First-principles data

MnTeF (space group P3m1, no. 156) by r2SCAN+rVV10 (remark: not the ground state) → ρ 5.563 g cm⁻³, mean nearest-neighbour distance 2.384 Å, a 3.475 Å, c 5.752 Å, average of the 3 shortest interatomic distances from the Te site 2.815 Å
SnAu (space group Fddd, no. 70) by DFT-r2SCAN → ρ 11.64 g cm⁻³, mean nearest-neighbour distance 2.821 Å, a 7.211 Å, length of lattice vector b 8.665 Å, c 11.53 Å [experimental value: SnAu (NiAs type, P63/mmc): density = 11.6 g/cm³]
Ag3Ta (space group P-6m2, no. 187) by DFT-r2SCAN → ρ 12.02 g cm⁻³, mean nearest-neighbour distance 2.880 Å, a 2.880 Å, c 9.706 Å, average of the 12 shortest interatomic distances from the Ag site 2.909 Å
RuAu3 (space group P-6m2) by DFT-PBEsol → ρ 17.76 g cm⁻³, mean nearest-neighbour distance 2.799 Å, a 2.806 Å, c 9.486 Å, average of the 12 shortest interatomic distances from the Au site 2.852 Å
In5PAs3Sb (space group R3m) by DFT-r2SCAN → ρ 5.405 g cm⁻³, mean nearest-neighbour distance 2.638 Å, a 4.354 Å, c 53.42 Å, average of the 4 shortest interatomic distances from the In site 2.670 Å
VZr3C4 (space group Cmmm, no. 65) by DFT-r2SCAN → ρ 6.439 g cm⁻³, mean nearest-neighbour distance 2.250 Å, a 6.483 Å, length of lattice vector b 9.133 Å, c 3.247 Å, average of the 6 shortest interatomic distances from the V site 2.218 Å
Sn2CuBa (space group R-3m, no. 166) by DFT-r2SCAN → ρ 6.486 g cm⁻³, mean nearest-neighbour distance 2.916 Å, a 4.448 Å, c 19.65 Å, average of the 6 shortest interatomic distances from the Cu site 2.723 Å
Sn2CdPbTe2Se2 (space group Pmmm, no. 47) by DFT-r2SCAN → ρ 6.859 g cm⁻³, mean nearest-neighbour distance 3.035 Å, a 4.355 Å, length of lattice vector b 6.170 Å, c 8.741 Å, mean Se–neighbor distance (6 nearest neighbors) 3.087 Å
GaIn4P2Sb3 (space group R3m, no. 160) by DFT-r2SCAN → ρ 5.287 g cm⁻³, mean nearest-neighbour distance 2.639 Å, a 4.391 Å, c 53.97 Å, average of the 4 shortest interatomic distances from the P site 2.624 Å
C15 Ni2Hf (space group Fd-3m, no. 227) by DFT-r2SCAN → ρ 12.15 g cm⁻³, mean nearest-neighbour distance 2.567 Å, a 6.864 Å, average of the 16 shortest interatomic distances from the Hf site 2.877 Å [experimental value: a = 6.906 Å (diffraction)]
Pb5SrS6 (space group C2/m, no. 12) by DFT-HSE06 → ρ 6.801 g cm⁻³, mean nearest-neighbour distance 2.988 Å, a 7.327 Å, length of lattice vector b 12.69 Å, c 7.329 Å, ∠(a, c) of the conventional cell 109.5 degrees
CuAg2Si (space group P4/mmm, no. 123) by DFT-r2SCAN → ρ 8.323 g cm⁻³, mean nearest-neighbour distance 2.722 Å, a 3.314 Å, c 5.584 Å, average of the 13 shortest interatomic distances from the Ag site 2.873 Å
AgHg2InSe3S (space group Cm) by DFT-r2SCAN → ρ 6.647 g cm⁻³, mean nearest-neighbour distance 2.586 Å, a 15.66 Å, length of lattice vector b 4.305 Å, c 7.383 Å, ∠(a, c) of the conventional cell 116.3 degrees
TaZr2Mg (space group Cmmm, no. 65) by DFT-r2SCAN → ρ 7.445 g cm⁻³, mean nearest-neighbour distance 2.949 Å, a 3.778 Å, length of lattice vector b 4.659 Å, c 9.823 Å, average of the 12 shortest interatomic distances from the Zr site 3.163 Å
Pd2Cl3F5 (space group Cm) by DFT-r2SCAN → ρ 4.263 g cm⁻³, mean nearest-neighbour distance 2.024 Å, a 9.479 Å, length of lattice vector b 6.788 Å, c 6.800 Å, ∠(a, c) of the conventional cell 132.5 degrees
Al2MgCa (space group Fm-3m, no. 225) by DFT-r2SCAN → ρ 2.273 g cm⁻³, mean nearest-neighbour distance 3.039 Å, a 7.019 Å, average of the 8 shortest interatomic distances from the Al site 3.039 Å
CuLuSe2 (space group C2/m, no. 12) by DFT-r2SCAN → ρ 7.394 g cm⁻³, mean nearest-neighbour distance 2.530 Å, a 14.46 Å, length of lattice vector b 4.006 Å, c 6.925 Å, ∠(a, c) of the conventional cell 117.4 degrees [experimental value: CuLuSe2 (trigonal, P-3): density = 7.35 g/cm³ (X-ray)]
Pb2HgCl4 (space group C2/m, no. 12) by DFT-r2SCAN → ρ 4.938 g cm⁻³, mean nearest-neighbour distance 2.902 Å, a 16.40 Å, length of lattice vector b 4.339 Å, c 7.809 Å, ∠(a, c) of the conventional cell 113.6 degrees
SnSi3O8 (space group P3, no. 143) by DFT-HSE06 → ρ 2.593 g cm⁻³, mean nearest-neighbour distance 1.633 Å, a 5.220 Å, c 8.981 Å, mean Si–neighbor distance (4 nearest neighbors) 1.610 Å, mean Sn–neighbor distance (4 nearest neighbors) 1.915 Å
SnPd (space group Cmcm, no. 63) by DFT-PBEsol → ρ 10.06 g cm⁻³, mean nearest-neighbour distance 2.763 Å, a 3.389 Å, length of lattice vector b 10.29 Å, c 4.263 Å, average of the 9 shortest interatomic distances from the Pd site 2.815 Å
ZrHf2K3Te6 (space group Cm, no. 8) by DFT-r2SCAN → ρ 5.874 g cm⁻³, mean nearest-neighbour distance 3.054 Å, a 7.179 Å, length of lattice vector b 12.43 Å, c 8.764 Å, ∠(a, c) of the conventional cell 105.8 degrees
Nb2CoPd3 (space group C2) by DFT-PBEsol → ρ 10.68 g cm⁻³, mean nearest-neighbour distance 2.697 Å, a 4.715 Å, length of lattice vector b 8.305 Å, c 4.705 Å, ∠(a, c) of the conventional cell 107.7 degrees
LaKS2 (space group P6_3/mmc, no. 194) by DFT-r2SCAN → ρ 3.432 g cm⁻³, mean nearest-neighbour distance 3.004 Å, a 4.278 Å, c 14.79 Å, average of the 3 shortest interatomic distances from the S site 2.913 Å
Mn2Ba3O5 (space group Immm, no. 71) by DFT-r2SCAN (remark: not the ground state) → ρ 6.084 g cm⁻³, mean nearest-neighbour distance 2.190 Å, a 3.915 Å, length of lattice vector b 3.981 Å, c 21.08 Å, average of the 4 shortest interatomic distances from the Mn site 1.970 Å